DFT results

Heusler MgNi2Sn, compare: unasked / GGA-PBE / volume per atom (PBE): 14.76 A^3/atom / formation energy (DFT-PBE): -0.267 eV/atom; vs expt.: volume = 14.17 Å³/atom (diffraction)
cubic perovskite LiBaF3, compare: mixture / GGA-PBE / volume per atom (PBE): 13.14 A^3/atom / formation energy (DFT-PBE): -3.487 eV/atom
CaAlF5 [No. 62], compare: mixture / GGA-PBE / volume per atom (PBE): 13.63 A^3/atom / formation energy (DFT-PBE): -3.707 eV/atom; vs expt.: CaAlF5 (C2/c): volume = 13.09 Å³/atom (diffraction)
ZnPdF6 [No. 148], compare: mixture / GGA-PBE / volume per atom (PBE): 13.10 A^3/atom / formation energy (DFT-PBE): -1.668 eV/atom; vs expt.: volume = 12.10 Å³/atom (diffraction)
K2BaSiO4 [I4/mcm], compare: mixture / GGA-PBE / volume per atom (PBE): 17.21 A^3/atom / formation energy (DFT-PBE): -2.379 eV/atom
KRh4Zn2P2 [No. 123], compare: mixture / GGA-PBE / volume per atom (PBE): 17.54 A^3/atom / formation energy (DFT-PBE): -0.566 eV/atom
ThTe2 [No. 164], compare: structure / GGA-PBE / volume per atom (PBE): 43.91 A^3/atom / formation energy (DFT-PBE): -1.160 eV/atom
YAc3Te6 [No. 167], compare: mixture / GGA-PBE / volume per atom (PBE): 36.16 A^3/atom / formation energy (DFT-PBE): -1.531 eV/atom
K4RhO4 [No. 87], compare: mixture / GGA-PBE / volume per atom (PBE): 19.33 A^3/atom / formation energy (DFT-PBE): -1.167 eV/atom / maximum atomic magnetic moment (PBE): 1.27 μ_B
Hg2TiI6 [P-1], compare: mixture / GGA-PBE / volume per atom (PBE): 46.32 A^3/atom / formation energy (DFT-PBE): -0.484 eV/atom
Hf2Zr3N6 [No. 12], compare: mixture / GGA-PBE / volume per atom (PBE): 12.79 A^3/atom / formation energy (DFT-PBE): -1.608 eV/atom
palmierite-type Ba3Nb2O8, compare: mixture / GGA-PBE / volume per atom (PBE): 17.88 A^3/atom / formation energy (DFT-PBE): -2.919 eV/atom; vs expt.: volume = 17.29 Å³/atom (diffraction)
K2AgF6 [No. 12], compare: mixture / GGA-PBE / volume per atom (PBE): 16.43 A^3/atom / formation energy (DFT-PBE): -1.821 eV/atom / maximum atomic magnetic moment (PBE): 0.33 μ_B
K2PtP2 [No. 63], compare: mixture / GGA-PBE / volume per atom (PBE): 27.28 A^3/atom / formation energy (DFT-PBE): -0.556 eV/atom
Ni(OH)3 [No. 146], compare: mixture / GGA-PBE / volume per atom (PBE): 7.14 A^3/atom / formation energy (DFT-PBE): -0.876 eV/atom / maximum atomic magnetic moment (PBE): 1.14 μ_B; vs expt.: Ni(OH)3 (phase not stated): formation enthalpy = -0.9905 eV/atom (298 K, precipitate)
Bi2O3 [No. 45], compare: structure / GGA-PBE / volume per atom (PBE): 20.23 A^3/atom / formation energy (DFT-PBE): -1.170 eV/atom; vs expt.: Bi2O3 (P-421c): volume = 16.91 Å³/atom (diffraction); Bi2O3 (P21/c): formation enthalpy = -577 kJ/mol (298 K)
NbAl4 [P4/nmm], compare: mixture / GGA-PBE / volume per atom (PBE): 16.17 A^3/atom / formation energy (DFT-PBE): -0.311 eV/atom
gamma-MoC [P-6m2], compare: mixture / GGA-PBE / volume per atom (PBE): 10.40 A^3/atom / formation energy (DFT-PBE): -0.123 eV/atom; vs expt.: formation enthalpy = -8.4 kJ/mol (simple hexagonal, 298 K)
RbMnFeS3 [C2221], compare: mixture / GGA-PBE / volume per atom (PBE): 24.92 A^3/atom / formation energy (DFT-PBE): -0.828 eV/atom / maximum atomic magnetic moment (PBE): 2.75 μ_B
LiCaRhCl6 [No. 163], compare: mixture / GGA-PBE / volume per atom (PBE): 23.03 A^3/atom / formation energy (DFT-PBE): -1.483 eV/atom
Cs2Li5Zn2Cl11 [No. 146], compare: mixture / GGA-PBE / volume per atom (PBE): 28.47 A^3/atom / formation energy (DFT-PBE): -1.702 eV/atom
CuNiO2 [P3121], compare: mixture / GGA-PBE / volume per atom (PBE): 9.64 A^3/atom / formation energy (DFT-PBE): -0.555 eV/atom / maximum atomic magnetic moment (PBE): 1.14 μ_B
Hf2W2SiH5 [No. 129], compare: mixture / GGA-PBE / volume per atom (PBE): 9.97 A^3/atom / formation energy (DFT-PBE): -0.292 eV/atom
NiBO3 [No. 148], compare: mixture / GGA-PBE / volume per atom (PBE): 8.49 A^3/atom / formation energy (DFT-PBE): -1.488 eV/atom / maximum atomic magnetic moment (PBE): 1.34 μ_B
Tl2PtI6 [P4/mnc], compare: mixture / GGA-PBE / volume per atom (PBE): 38.88 A^3/atom / formation energy (DFT-PBE): -0.393 eV/atom
BeAl2O4 [No. 227], compare: structure / GGA-PBE / volume per atom (PBE): 8.36 A^3/atom / formation energy (DFT-PBE): -2.874 eV/atom; vs expt.: BeAl2O4 (Pnma): volume = 8.14 Å³/atom (diffraction), formation enthalpy = -2301 kJ/mol (298 K, Kubaschewski's thermochemical tables)